GaGePN4 (#146), iron replacing gallium by r2SCAN, against HSE06's band edges → acceptor energy level EA measured from the top of the valence band 2.66 eV, deepest-level depth for Fe 2.14 eV
OsBeSi (#107) by r2SCAN → net magnetization 0.00 Bohr magnetons per atom
Co2Ni (#164), (0001) facet by r2SCAN (remark: on (0001), next to Ni) → E_ads(dissociated H2S, adjacent fragments, r2SCAN) -1.61 eV
Al2Cr2O9 (#164), (0001) facet by r2SCAN+rVV10 → ionization potential (semilocal DFT) 8.41 eV, electron affinity Eea calculated with a semilocal XC functional 6.02 eV
ErNi4Ir (P6/mmm) by r2SCAN → cell volume per atom 14.1 A^3/atom
SiSe2 (#14) by r2SCAN+D4 → formation energy from the elements -0.51 eV atom⁻¹ [measured: SiSe2 (Ibam): formation enthalpy -0.61 eV/atom (298 K, thermochemical tables)]
As2Se3 (P21/c) by HSE06+D3 → net magnetization 0.00 Bohr magnetons per atom
Sr3SbO (#221) by r2SCAN → formation energy from the elements -1.72 eV atom⁻¹